Computed values

NbCoPb in F$\bar{4}$3m, +4.5% (110) biaxial strain by DFT-PBE => E(ε) − E(0) 44.68 meV per atom, ⟨σ$_∥$⟩ (tension positive) 7.989 GPa
YGa2 in P6/mmm, +1.5% uniaxial strain along [0001] by DFT-PBEsol => average volume per atom 20.4 Å3/atom; vs experiment: unstrained YGa2 (P6/mmm): volume 21.10 Å³/atom (diffraction)